crystal & space group & case & theory & remark & net spin moment [μB per atom] & observed \\
\hline
CrCu3 & Pm-3m & at the lattice parameters of CrIr3 & BLYP & - & 1.07 & - \\
CoTi & Pm-3m & ε_biax = +2% in the (110) plane, all other strains zero & rev-vdW-DF2 & - & 0.35 & - \\
Gd2Mn2O7 & C2/m & - & DFT-HSE06 & - & 1.82 & - \\
Fe3MnPt & I4mm & - & vdW-DF-C09 & - & 2.11 & - \\
CrMn2Se4 & P-42m & - & M06-SX & doubtful & 1.14 & - \\
cubic double perovskite CrO6ReSr2 & - & - & DFT-r2SCAN & doubtful & 0.10 & CrO6ReSr2 (Fm-3m): saturation moment per atom 0.129 μB (film, magnetometry) \\
Mn6FeInO2 & Fm-3m & -3.6% biaxial strain in the (001) plane & DFT-HSE06 & - & 2.68 & - \\
Ni7Ag2 & P-62m & - & DFT-r2SCAN & - & 0.55 & - \\